DFT results

Si₂C (space group I4₁/amd) was studied in BLYP, where its electronic DOS in a window of about ±0.2 eV centered on the Fermi energy equals 0.149 states/eV per atom.
Rh₆Al₂B(111) surface (space group Fm3̄m) (13.5 Å film) was studied in r2SCAN, where its electronic DOS in a window of about ±0.2 eV centered on the Fermi energy equals 0.692 states/eV per atom.
Within r2SCAN, VNi₅(100) surface (space group Cmmm) (7.0 Å film) is found to have an electronic DOS in a window of about ±0.2 eV centered on the Fermi energy of 1.111 states/eV per atom.
Within WC, Ag₈Cu (space group C2/m) is found to have an electronic DOS in a window of about ±0.2 eV centered on the Fermi energy of 0.259 states/eV per atom.
Within HISS, SrMgIn₃ (space group I4̄m2) is found to have an electronic DOS in a window of about ±0.2 eV centered on the Fermi energy of 0.214 states/eV per atom.
YRhGa(010) surface (space group Pnma) (4.3 Å film) was studied in r2SCAN (remark: doubtful), where its electronic DOS in a window of about ±0.2 eV centered on the Fermi energy equals 0.771 states/eV per atom.
ErMn2Ge2 (space group I4/mmm) was studied in PBEsol+U, where its electronic DOS in a window of about ±0.2 eV centered on the Fermi energy equals 1.351 states/eV per atom, its spin polarization near the Fermi level equals -64.87 % and its maximum site-projected spin moment equals 2.350 μB. Experimentally, it has an ordered moment of 6.81 μB (polycrystal, for Er, 1.8 K, neutron powder diffraction).
Within r2SCAN+SOC, the (0001) surface of Ca2RuZn6 (space group P-3m1) (5.8 Å film) is found to have an electronic DOS in a window of about ±0.2 eV centered on the Fermi energy of 0.550 states/eV per atom.
Ca₃MgIn₄(110) surface (space group P4/mmm) (10.5 Å film) was studied in r2SCAN (remark: doubtful: the cells may differ in a second way, such as a distortion that only some of them made, so their differences needn't come from the stated change), where its electronic DOS in a window of about ±0.2 eV centered on the Fermi energy equals 0.455 states/eV per atom.
MnCoSn₄(100) surface (space group I422) (9.6 Å film) was studied in PBEsol, where its electronic DOS in a window of about ±0.2 eV centered on the Fermi energy equals 0.712 states/eV per atom, its spin polarization near the Fermi level equals -14.10 % and its maximum site-projected spin moment equals 3.115 μB.
CoNi₂Cu(100) surface (space group I4/mmm) (3.5 Å film) was studied in WC, where its electronic DOS in a window of about ±0.2 eV centered on the Fermi energy equals 1.125 states/eV per atom, its spin polarization near the Fermi level equals -65.78 % and its maximum site-projected spin moment equals 1.826 μB.
Within PBEsol, a film with its surfaces parallel to the (110) planes of Sc₂RuIr (about 9 Å thick) is found to have an electronic DOS in a window of about ±0.2 eV centered on the Fermi energy of 0.860 states/eV per atom.
Within r2SCAN+rVV10, ZrVTe₄ (space group P2/m) (remark: doubtful) is found to have an electronic DOS in a window of about ±0.2 eV centered on the Fermi energy of 0.369 states/eV per atom.
Within HISS+SOC, Ba₂Sr₃Ca₄(001) surface (space group C2/m) (8.6 Å film) is found to have an electronic DOS in a window of about ±0.2 eV centered on the Fermi energy of 1.211 states/eV per atom.
Within r2SCAN, a film with its surfaces parallel to the (100) planes of Pd₄Au₄Bi (about 9 Å thick (on the ordered crystal's own axes), with Cu for the outermost Au) is found to have an electronic DOS in a window of about ±0.2 eV centered on the Fermi energy of 0.508 states/eV per atom.
Within LDA, Ni₆GaAl₅(010) surface (space group Cmmm) (18.3 Å film) is found to have an electronic DOS in a window of about ±0.2 eV centered on the Fermi energy of 0.453 states/eV per atom.
Within r2SCAN+rVV10, a (0001) film of Ag3Sn (about 7 Å thick, with Bi for the outermost Sn) (remark: doubtful) is found to have an electronic DOS in a window of about ±0.2 eV centered on the Fermi energy of 0.298 states/eV per atom.
Within r2SCAN+D3(BJ), a 2D form of Hf₂TaS₄Se₂ (space group C2/m) (1 layer) is found to have an electronic DOS in a window of about ±0.2 eV centered on the Fermi energy of 0.335 states/eV per atom.
Rh₂MoO₆(001) surface (space group P4₂/mnm) (18.0 Å film) was studied in r2SCAN, where its electronic DOS in a window of about ±0.2 eV centered on the Fermi energy equals 0.339 states/eV per atom.
A film with its surfaces parallel to the (010) planes of VRh₅ (about 11 Å thick) was studied in LDA, where its electronic DOS in a window of about ±0.2 eV centered on the Fermi energy equals 0.991 states/eV per atom.
MnGeSe₄ (space group P2/m) was studied in r2SCAN+rVV10, where its electronic DOS in a window of about ±0.2 eV centered on the Fermi energy equals 0.239 states/eV per atom, its spin polarization near the Fermi level equals 21.52 % and its maximum site-projected spin moment equals 3.226 μB.
Within HISS, FeCoNi₃(001) surface (space group Cmcm) (6.9 Å film) (remark: doubtful: the cells may be in different spin or electronic states, so their differences needn't come from the stated change) is found to have an electronic DOS in a window of about ±0.2 eV centered on the Fermi energy of 0.146 states/eV per atom, a spin polarization near the Fermi level of 49.74 % and a maximum site-projected spin moment of 3.375 μB.
Within r2SCAN, a film with its surfaces parallel to the (110) planes of V₂Mo (about 11 Å thick, with Ge for the outermost V) is found to have an electronic DOS in a window of about ±0.2 eV centered on the Fermi energy of 0.677 states/eV per atom.
Within r2SCAN, Y₂ZnIn(110) surface (space group Fm3̄m) (7.7 Å film) (remark: doubtful) is found to have an electronic DOS in a window of about ±0.2 eV centered on the Fermi energy of 0.773 states/eV per atom.
TaWCo₄(101̄0) surface (space group P6₃mc) (8.1 Å film) was studied in HSE06, where its electronic DOS in a window of about ±0.2 eV centered on the Fermi energy equals 0.735 states/eV per atom.
Within HSE06, the (110) surface of Sc5SiS4 (space group I4/m) (11.6 Å film) is found to have an electronic DOS in a window of about ±0.2 eV centered on the Fermi energy of 0.422 states/eV per atom.
The (100) surface of SrMgPdGe2 (space group I-4m2) (6.4 Å film) was studied in HSE12s (remark: doubtful), where its electronic DOS in a window of about ±0.2 eV centered on the Fermi energy equals 0.410 states/eV per atom.
Within r2SCAN+SOC, the (001) surface of Sc2W2C3 (space group C2/m) (15.5 Å film) is found to have an electronic DOS in a window of about ±0.2 eV centered on the Fermi energy of 0.436 states/eV per atom.
The (10-10) surface of CaMgIn (space group P-62m) (20.7 Å film) was studied in r2SCAN+SOC (remark: doubtful), where its electronic DOS in a window of about ±0.2 eV centered on the Fermi energy equals 0.555 states/eV per atom.
Within vdW-DF3-opt1, WRu₂Zn(110) surface (space group P4/mmm) (4.3 Å film) is found to have an electronic DOS in a window of about ±0.2 eV centered on the Fermi energy of 1.027 states/eV per atom.
Within GAM, the (100) surface of Zr2TiSi2 (space group P4/mbm) (6.8 Å film) is found to have an electronic DOS in a window of about ±0.2 eV centered on the Fermi energy of 1.293 states/eV per atom.
Within PBEsol, a film with its surfaces parallel to the (110) planes of LaCoPdP₂ (about 8 Å thick ({100} on the underlying tetragonal axes)) is found to have an electronic DOS in a window of about ±0.2 eV centered on the Fermi energy of 0.646 states/eV per atom.